1. TaFe$_{3}$B$_{2}$ (P6/mmm, No. 191), no spin: r2SCAN bulk modulus 304 GPa
2. RbAg$_{3}$S$_{2}$ (C2/m, No. 12): r2SCAN magnetic moment per atom 0.0 Bohr magnetons per atom
3. MoP$_{2}$ (C2/m, No. 12): PBE calculated band gap 0.0 eV; vs observed: MoP2 (orthorhombic Cmc21): band gap 0 eV (metallic, no gap)
4. Ta$_{2}$ReRh (Fm$\bar{3}$m, No. 225): r2SCAN enthalpy of formation -0.4 eV atom⁻¹